formula, symmetry, system, theory, remark, result, measured
Zn4SnGeO8, I-4m2, -, r2SCAN0, -, theoretical widest gap near the Fermi level 3.850 eV; theoretical gap between filled and empty levels 3.850 eV, -
6R-TaSe₂, "R3m, rhombohedral", "P at the Se position (P_Se) (site 1 of 4), 1 in 16", SCAN+rVV10, "doubtful: the cells may differ in a second way, such as a distortion that only some of them made, so their differences needn't come from the stated change", density of states within about 0.4 eV of the Fermi level 0.487 states/eV per atom, -
CoTi₂S₄, "C2/m, monoclinic", -, PBEsol, -, lattice constant a 12.29 Å; lattice constant b 3.313 Å; lattice constant c 5.711 Å; density 4.533 g/cm³; mean distance to the nearest neighbour 2.305 Å; β of the conventional cell 116.9 °, "b = 3.404 Å (neutron powder diffraction, on the paper's own axes)"
MgCuP, P63/mmc, -, OFR2, -, density of states within about 0.4 eV of the Fermi level 0.108 states/eV per atom, -